Calculated properties

ScTiN [Pnma], (100) surface, 10.6 Å film by DFT (PBEsol) (remark: doubtful: the cells may differ in a second way, such as a distortion that only some of them made, so their differences needn't come from the stated change) => vacuum work function 3.40 eV
4H-ZnS, point defect Sn_{S} (site 1 of 2), substituted fraction x = 1/16 by r2SCAN meta-GGA (remark: doubtful: the moment doesn't fit the electron count, so bands are partly filled on this k-mesh) => total spin magnetic moment of the cell 0.625 μ_B, max. atomic spin moment m_s 0.122 μ_B
PtMn [P4/mmm] by AM05 => max. atomic spin moment m_s 3.409 μ_B; vs experimental value: ordered moment 4.3 μB (powder, for Mn, 295 K, neutron diffraction)
trigonal Al3RhCu [P3m1, No. 156] by r2SCAN meta-GGA => density of states N(E) averaged over approximately E_F ± 0.4 eV 0.227 states/eV per atom, energy relative to the composition-weighted average of Cu2Al3 and Rh2Al3 in their P-3m1 forms -108.6 meV atom⁻¹
tetragonal In4Pd5Zr [P4/mmm, No. 123] by HSE12s => calculated band gap 0.00 eV
orthorhombic Al2Ru3B2 [Cmmm, No. 65], (1 0 0) slab, slab thickness = 6.0 Å by PET-MAD-S 1.6 (machine-learned potential) => surface energy 2.64 J/m^2
rhombohedral Ga4NiCo2Ir [R-3m, No. 166], (11-20) slab, slab thickness = 8.2 Å by r2SCAN meta-GGA => density of states N(E) averaged over approximately E_F ± 0.2 eV 0.384 states/eV per atom, spin polarization near the Fermi level -9.11 %, max. atomic spin moment m_s 1.501 μ_B
rhombohedral Zr2TiCr2N5 [R3m, No. 160], point defect V_{Zr} (q = 0) (site 1 of 2), calculated in a cell of 40 atoms by HSE06 hybrid DFT (remark: not the ground state) => max. atomic spin moment m_s 2.485 μ_B
Tl5BiTe4 [C2/m], (010) surface, 9.0 Å film by HISS => calculated minimum direct band gap 1.310 eV
orthorhombic CdBaS2 [Pnma, No. 62] by DFT (PBEsol) => volume per atom 25.7 Å³ per atom; vs experimental value: volume 26.38 Å³/atom (diffraction)
orthorhombic Sn2HfGeO8 [Cmmm, No. 65] by DFT (PBEsol) => transverse elastic wave velocity in the polycrystal 3.679 km s⁻¹, Debye temperature from elastic constants 540.5 K
cubic GaMg3 [Pm-3m, No. 221], (1 1 1) slab, slab thickness = 12.4 Å by optB86b-vdW (remark: doubtful: it includes the strain energy of another functional's geometry) => surface energy 0.68 J/m^2
orthorhombic Hg3Se2Te [Pmm2, No. 25], point defect Sb_{Te}, substituted fraction x = 1/4 by vdW-DF3-opt2 (remark: doubtful: it includes the strain energy of another functional's geometry) => energy of substitution 0.77 eV
orthorhombic Mn3V6Ti2Zr [Immm, No. 71] by r2SCAN meta-GGA => density of states N(E) averaged over approximately E_F ± 0.4 eV 0.984 states/eV per atom, VRH shear modulus G 45.78 GPa, Hill-averaged Young's modulus 126.7 GPa, energy relative to the composition-weighted average of TiV2Mn and ZrV2Mn in their Immm forms 3.770 meV atom⁻¹, Poisson's ratio from the Hill-averaged bulk and shear moduli 0.383, longitudinal sound velocity v_l (polycrystalline) 6.032 km s⁻¹
hexagonal AlRbPH [P63mc, No. 186], (11-20) slab, slab thickness = 9.9 Å by DFT-LDA (remark: doubtful: it includes the strain energy of another functional's geometry) => surface energy 0.61 J/m^2
SrRuAlO6 [P312] by HSEsol => max. atomic spin moment m_s 0.585 μ_B